{"compound": "hexagonal LaBr3", "method": "DFT (PBEsol)", "computed band gap Eg [eV]": 3.51, "experiment": "band gap 5.3 eV"}
{"compound": "PbSe", "space_group": "P63/mmc", "method": "DFT (PBE)", "hole conductivity effective mass (directional harmonic mean) [m_0]": 0.258, "experiment": "PbSe (Fm-3m): hole mass 0.34 m_e (300 K)"}
{"compound": "Ga4N3F3", "space_group": "C2", "method": "PBEsol+D3(BJ)", "remark": "doubtful: it includes the strain energy of another functional's geometry", "formation energy [eV atom⁻¹]": -1.18}
{"compound": "CuPTe2", "space_group": "R-3m", "method": "PET-OMat-S (machine-learned potential)", "formation energy [eV atom⁻¹]": 0.15}
{"compound": "InGaTe2", "space_group": "I4/mcm, no. 140", "system": "+1.2% biaxial strain in the (001) plane", "method": "DFT (PBEsol)", "average volume per atom [Å3/atom]": 29.0}
{"compound": "InB5As6", "space_group": "Amm2", "method": "PET-MAD-S 1.6 (machine-learned potential)", "remark": "doubtful: it includes the strain energy of another functional's geometry", "formation energy [eV atom⁻¹]": 0.44}
{"compound": "GaVO4", "space_group": "Cmmm, no. 65", "system": "on the lattice of AlVO4", "method": "DFT (PBE)", "electron band mass [m_0]": 0.75}
{"compound": "Zr3CN2", "space_group": "P-3m1, no. 164", "method": "PET-OMAD-S (machine-learned potential)", "elastic stiffness coefficient c44 [GPa]": 171.8, "polycrystalline Poisson's ratio ν (Hill average)": 0.240, "polycrystalline P-wave velocity [km/s]": 7.663, "polycrystalline transverse sound velocity [km/s]": 4.482, "θD from elastic constants [K]": 644.5}
{"compound": "ScAlN2", "space_group": "R-3m", "method": "MACE-MPA-0 (machine-learned potential)", "formation energy [eV atom⁻¹]": -1.55}
{"compound": "TaTiW5Mo", "space_group": "R3m, no. 160", "method": "optB86b-vdW", "near-Fermi-level density of states (DOS, window half-width ≈ 0.2 eV) [states/eV per atom]": 0.559}
{"compound": "InAsSTe2", "system": "sheet", "method": "DFT (PBE)", "formation energy [eV atom⁻¹]": -0.06}
{"compound": "SnGe7S2Se6", "space_group": "Pm, no. 6", "system": "-1.6% biaxial strain in the (001) plane", "method": "rev-vdW-DF2", "a-axis lattice constant [Å]": 4.285, "length of lattice vector b [Å]": 3.824, "unit-cell parameter c [Å]": 22.26, "density [g/cm^3]": 5.305, "mean distance to the closest neighbouring atom [Å]": 2.552, "minimum first-shell coordination distance d_min of Sn [Å]": 2.668}
{"compound": "CdZnO2", "space_group": "P1, no. 1", "method": "DFT (PBEsol)", "density [g/cm^3]": 6.266, "mean distance to the closest neighbouring atom [Å]": 2.025}
{"compound": "rock-salt RbCl", "space_group": "Fm-3m", "method": "MACE-MPA-0 (machine-learned potential)", "formation energy [eV atom⁻¹]": -2.05, "experiment": "formation enthalpy -430.4 kJ/mol, or -2.23 eV/atom (rock-salt, 298 K)"}
{"compound": "TiMoRh3Co3", "space_group": "P-4m2, no. 115", "method": "MACE-MPA-0 (machine-learned potential)", "average volume per atom [Å3/atom]": 13.2}
{"compound": "rhombohedral perovskite BiAlO3", "system": "at 2.5 GPa", "method": "DFT (PBEsol)", "average volume per atom [Å3/atom]": 10.8}
{"compound": "BiSbSe3", "system": "nanosheet", "method": "DFT (PBE)", "computed band gap Eg [eV]": 0.61}
{"compound": "alpha-CsPbI3", "space_group": "Pm-3m", "method": "SevenNet-0+D3(BJ) (machine-learned potential)", "formation energy [eV atom⁻¹]": -1.27, "experiment": "CsPbI3 (Pnma): formation enthalpy -538.9 kJ/mol (solution calorimetry in DMSO)"}
{"compound": "FeCr2O4", "space_group": "Fd-3m", "method": "AM05", "magnetization M [μ_B/atom]": 0.28, "experiment": "saturation moment per atom 0.12 μB (spinel)"}
{"compound": "CdSb2TiS6", "space_group": "R3", "method": "DFT (PBEsol)", "hole conductivity effective mass (directional harmonic mean) [m_0]": 0.586}
{"compound": "zinc-blende CdS", "space_group": "F-43m", "method": "DFT (PBEsol)", "remark": "doubtful", "ε∞ (isotropic average)": 6.446, "long-wavelength refractive index n∞ averaged over polarisation directions": 2.539, "experiment": "electronic permittivity 5.27 (zincblende), refractive index 2.5 (hawleyite, at 589 nm)"}
{"compound": "TaNbN2", "space_group": "P-6m2, no. 187", "method": "PET-OMat-S (machine-learned potential)", "lowest zone-center optical phonon frequency (negative if imaginary) [cm^-1]": 159.1}
{"compound": "ScCuCo2S4", "space_group": "P4/mmm, no. 123", "method": "SCAN", "magnetization M [μ_B/atom]": 0.40}
{"compound": "anatase TiO2", "system": "-1% biaxial strain in the (001) plane", "method": "Buckingham (force field)", "total energy per atom referenced to zero strain [meV per atom]": 3.035, "mean in-plane stress σ∥ (positive = tensile) [GPa]": -4.367}